Simulation summary

r²SCAN run on rhombohedral Zn4HgSTe4 [R3m], -0.5% [1-100] uniaxial strain finished: unit-cell parameter a = 4.273 Å, c-axis length = 52.81 Å, density ρ = 5.972 g/cm3, average nearest-neighbor distance = 2.574 Å, shortest Te–X distance (X in the first shell) = 2.630 Å, largest Te–ligand distance in the first coordination shell = 2.779 Å
rVV10 run on triclinic CH2N4 [P1] (remark: doubtful) finished: unit-cell parameter a = 3.587 Å, lattice parameter b = 4.650 Å; vs experiment: a = 3.725, b = 4.773, c = 4.936 Å (293 K, X-ray diffraction, on the paper's own axes)